{"formula": "Li3Sb", "sg": "Fm-3m", "case": "ε_biax = -0.8% in the (001) plane", "xc": "DFT-LDA", "hole effective mass (harmonic mean over directions) [m0]": 0.273, "strain energy [meV per atom]": 0.346, "average of the two in-plane principal stresses (tension taken as positive) [GPa]": -0.410}
{"formula": "face-centered cubic Al", "xc": "DFT (PBE)", "density of states N(E) averaged over approximately E_F ± 0.2 eV [states/eV per atom]": 0.414, "Drude ħω_p (rms average over x, y and z) [eV]": 12.50, "direction-averaged resistivity scaling figure of merit (ρ_0λ) [10⁻¹⁶ Ω m²]": 4.987, "experiment": "plasma energy 14.75 eV (fcc, optical), product of resistivity and mean free path 7.6 10⁻¹⁶ Ω m² (single crystal, by Fuchs' model, residual resistivity against thickness)"}
{"formula": "Hg2Na", "sg": "P6/mmm", "xc": "DFT-LDA", "V/N [Å³/atom]": 22.0, "experiment": "volume 23.58 Å³/atom (diffraction)"}
{"formula": "CsCl-type PdCa", "sg": "Pm-3m", "xc": "PET-OMAD-S (machine-learned potential)", "remark": "without LO-TO splitting", "highest-frequency Γ mode without LO–TO splitting [cm-1]": 163}
{"formula": "NbTaC2", "sg": "P-3m1", "xc": "DFT (PBE)", "lowest zone-center optical phonon frequency (negative if imaginary) [cm-1]": 73.08}
{"formula": "TiHfN2", "sg": "P4/nmm", "xc": "PET-MAD-S 1.6 (machine-learned potential)", "elastic stiffness coefficient c44 [GPa]": 102.8, "Voigt-Reuss-Hill Poisson ratio ν_VRH": 0.247, "longitudinal wave speed c_L in a polycrystal [km/s]": 6.485, "transverse acoustic velocity v_T in polycrystalline form [km/s]": 3.760, "elastic-constant Debye temperature T_D [K]": 563.0}
{"formula": "Mg2SrAs2", "sg": "P-3m1", "xc": "BLYP", "computed E_g [eV]": 1.44}
{"formula": "γ-AlTi", "case": "under 10 GPa", "xc": "DFT (r2SCAN)", "V/N [Å³/atom]": 14.9}
{"formula": "AlRu2Mo", "sg": "Fm-3m", "xc": "DFT-LDA", "E_f [eV per atom]": -0.29}
{"formula": "AlMoWTi", "sg": "F-43m", "xc": "EAM (force field)", "remark": "without LO-TO splitting", "highest-frequency Γ mode without LO–TO splitting [cm-1]": 282}
{"formula": "CoV3", "sg": "Pm-3n", "case": "in the V3Ir lattice", "xc": "revPBE", "maximum spin magnetic moment on a single atom [μ_B]": 0.000}
{"formula": "AlRuTi2", "sg": "P3m1", "xc": "DFT (PBEsol)", "remark": "without LO-TO splitting", "highest-frequency Γ mode without LO–TO splitting [cm-1]": 335}
{"formula": "BiPt", "sg": "P63/mmc", "case": "in the PtSn lattice", "xc": "DFT (PBEsol)", "average nearest-neighbor distance [Å]": 2.731, "mean distance between the bismuth site and the 6 closest atoms [Å]": 2.743}
{"formula": "CsCl-type RuHf", "xc": "LAK", "V/N [Å³/atom]": 17.5, "experiment": "volume 16.77 Å³/atom (diffraction)"}
{"formula": "AlB2P2As", "sg": "I-4m2", "xc": "WC", "transverse acoustic velocity v_T in polycrystalline form [km/s]": 5.078, "elastic-constant Debye temperature T_D [K]": 677.7}
{"formula": "BN", "sg": "P-6m2", "case": "-1.5% biaxial strain in the (0001) plane", "xc": "PBE0@PBE", "computed E_g [eV]": 6.45, "experiment": "unstrained BN (P-6m2): optical gap 6.04 eV (deep-UV cryogenic micro-photoluminescence of the exciton)"}